When α′-FeCo is calculated with LDA (remark: without LO-TO splitting), the highest zone-center phonon frequency is 245 cm-1.

When Heusler MnRh2Sn in Fm-3m is calculated with PBEsol (remark: without LO-TO splitting), the highest zone-center phonon frequency is 215 cm-1.

When Mg₂AsI in #160 ((0001) plane strained biaxially by +3%, remaining dimensions unchanged) is calculated with PET-OMAD-S (machine-learned potential) (remark: without LO-TO splitting), the highest zone-center phonon frequency is 332 cm-1.

We ran PBEsol on GaSc₃N₄ in #123 (using the Sc₃InN₄ cell parameters) (remark: without LO-TO splitting) and found that its highest zone-center phonon frequency is 609 cm-1.

When HfSSe in #12 (pressurized to 1.5 GPa) is calculated with PET-MAD-S 1.6+D3(BJ) (machine-learned potential) (remark: without LO-TO splitting), the highest zone-center phonon frequency is 312 cm-1.

As measured, C (diamond, Fd-3m) has a highest zone-centre phonon of 1332 cm⁻¹ (single crystal, T2g, Raman). We ran PBE on C in R-3 (remark: without LO-TO splitting) and found that its highest zone-center phonon frequency is 1250 cm-1.

We ran PBE+SOC on CsCl-type AuCs in #221 (remark: without LO-TO splitting) and found that its highest zone-center phonon frequency is 48 cm-1.

We ran PET-OMAD-S (machine-learned potential) on HfZrSe4 in P-4m2 (remark: without LO-TO splitting) and found that its highest zone-center phonon frequency is 236 cm-1.

We ran GFN1-xTB (tight binding) on fluorite-type CoSi₂ (under biaxial strain of -0.8% in the (001) plane) (remark: without LO-TO splitting) and found that its highest zone-center phonon frequency is 344 cm-1.

Experimentally, unstrained InSb (zinc blende, F-43m) has a highest zone-centre phonon of 180 cm⁻¹ (Raman spectroscopy). We ran revPBE+D3(BJ) on wurtzite InSb ((112̄0) plane strained biaxially by +1%, remaining dimensions unchanged) (remark: without LO-TO splitting) and found that its highest zone-center phonon frequency is 178 cm-1.

We ran GFN1-xTB (tight binding) on an isolated sheet of Mo₂SSe₃ (isotropic in-plane strain of +2.25%) (remark: without LO-TO splitting) and found that its highest zone-center phonon frequency is 345 cm-1.

We ran rVV10 on WMo3S8 in P-6m2 (-2.4% biaxial strain in the (0001) plane) (remark: without LO-TO splitting) and found that its highest zone-center phonon frequency is 456 cm-1.

When B2 CoGa in Pm-3m (-3.6% uniaxial strain along [110]) is calculated with PET-OMAD-S (machine-learned potential) (remark: without LO-TO splitting), the highest zone-center phonon frequency is 252 cm-1.

We ran CHGNet 0.3.0 (machine-learned potential) on GeWO₅ in #107 (remark: without LO-TO splitting) and found that its highest zone-center phonon frequency is 1037 cm-1.

We ran MACE-MPA-0 (machine-learned potential) on Pt₃SrO₆ in #65 (remark: without LO-TO splitting) and found that its highest zone-center phonon frequency is 593 cm-1.

We ran SevenNet-l3i5+D3(BJ) (machine-learned potential) on K₄SbTaO₆ in #143 ([0001] axis strained uniaxially by -4.5%) (remark: without LO-TO splitting) and found that its highest zone-center phonon frequency is 786 cm-1.

When Al₂NiCo in #123 (pressurized to 4.5 GPa) is calculated with PET-OMAD-S (machine-learned potential) (remark: without LO-TO splitting), the highest zone-center phonon frequency is 391 cm-1.

We ran PET-OMAD-S (machine-learned potential) on Ga₂CaP₂ in #194 (pressurized to 2 GPa) (remark: without LO-TO splitting) and found that its highest zone-center phonon frequency is 316 cm-1.

When Zn₂SSe in #115 ((110) plane strained biaxially by +2.4%, remaining dimensions unchanged) is calculated with PBE (remark: without LO-TO splitting), the highest zone-center phonon frequency is 254 cm-1.

In the lab, AgCl (Fm-3m) shows a highest zone-centre phonon of 119 cm⁻¹ (25 K, far-infrared reflection). When AgCl in #186 is calculated with PBEsol (remark: without LO-TO splitting), the highest zone-center phonon frequency is 211 cm-1.

We ran PET-MAD-S 1.6 (machine-learned potential) on Ti₂ZrWSi₈ in #38 (remark: without LO-TO splitting) and found that its highest zone-center phonon frequency is 459 cm-1.

As measured, unstrained SiC (3C (zinc blende), F-43m) has a highest zone-centre phonon of 797.5 cm⁻¹ (292 K, FTIR reflectance). When 4H-SiC in #186 (under biaxial strain of +2.25% in the (0001) plane) is calculated with PET-OMat-S (machine-learned potential) (remark: without LO-TO splitting), the highest zone-center phonon frequency is 874 cm-1.

When NaGaS2 in P-6m2 is calculated with PBE+D3(BJ) (remark: without LO-TO splitting), the highest zone-center phonon frequency is 327 cm-1.

When ZnHg₂Te₃ in #5 (under biaxial strain of +1% in the (100) plane) is calculated with PET-OMat-S (machine-learned potential) (remark: without LO-TO splitting), the highest zone-center phonon frequency is 181 cm-1.